Calculated properties

Compound & Symmetry & Case & Theory & Cell volume per atom [Å³ per atom] & lab value \\
\hline
Nb2TiC3 & Immm & - & LDA & 10 & - \\
InTe & Fm-3m & - & PET-OMAD-S (machine-learned potential) & 29 & volume 29.22 Å³/atom (diffraction) \\
anti-NiAs-type NbN & - & -2% biaxial strain parallel to (0001) & r²SCAN & 10 & unstrained NbN (P63/mmc): volume 10.55 Å³/atom (diffraction) \\
ilmenite-type MgGeO3 & R-3 & at 4 GPa & PET-OMAD-S (machine-learned potential) & 10 & MgGeO3 (R-3) at ambient pressure: volume 9.67 Å³/atom (diffraction) \\
Mg2BaSb2 & #164 & at a pressure of 4.5 GPa & PET-OMat-S (machine-learned potential) & 30 & Mg2BaSb2 (P-3m1) at ambient pressure: volume 31.92 Å³/atom (diffraction) \\
WTaGe & #156 & - & r²SCAN & 17 & - \\
zinc-blende InP & #216 & [001] axis strained uniaxially by -0.75% & Vashishta (force field) & 25 & unstrained InP (F-43m): volume 25.41 Å³/atom (diffraction) \\
ZnGeN2 & R-3m & -3.6% biaxial strain in the (0001) plane & GGA-PBE & 9 & unstrained ZnGeN2 (Pna21): volume 11.40 Å³/atom (diffraction) \\
β-NaN3 & - & - & SevenNet-0 (machine-learned potential) & 15 & - \\
VTi2C3 & #139 & - & PET-OMAD-S (machine-learned potential) & 9 & - \\
cubic BN & - & -4.5% biaxial strain parallel to (001) & GFN1-xTB (tight binding) & 6 & unstrained BN (F-43m): volume 5.91 Å³/atom (diffraction) \\
θ-CuAl2 & - & - & EAM (force field) & 15 & volume 14.96 Å³/atom (diffraction) \\
ZnTe & F-43m & - & bond-order (force field) & 27 & volume 28.08 Å³/atom (diffraction) \\
NbSiC2 & P-4m2 & - & r²SCAN & 12 & - \\
Mo2Ta & #164 & - & AM05 & 16 & - \\
fluorite-type Al2Pt & #225 & +1.5% biaxial strain parallel to (110) & PET-OMAD-S (machine-learned potential) & 17 & unstrained Al2Pt (Fm-3m): volume 17.20 Å³/atom (diffraction) \\
AlGa2N3 & #156 & - & PET-OMAD-S (machine-learned potential) & 11 & - \\
MoNbZrC2 & #160 & - & r²SCAN & 13 & - \\
wurtzite ZnS & - & -3% biaxial strain parallel to (11-20) & Stillinger-Weber (force field) & 19 & unstrained ZnS (P63mc): volume 19.81 Å³/atom (diffraction) \\
fcc Ir & Fm-3m & +2.4% uniaxial strain along [001] & PBEsol+SOC & 14 & unstrained Ir (Fm-3m): volume 14.15 Å³/atom (diffraction) \\
Al3Pt2 & #164 & +3% biaxial strain parallel to (0001) & MACE-MPA-0 (machine-learned potential) & 17 & - \\
O3-RhNaO2 & - & - & LDA & 10 & volume 10.75 Å³/atom (diffraction) \\
C & #227 & [001] axis strained uniaxially by +1.6% & GGA-PBEsol & 6 & unstrained C (Fd-3m): volume 5.67 Å³/atom (283 K, diffraction) \\
MgLiN & #216 & - & PET-OMat-S (machine-learned potential) & 10 & - \\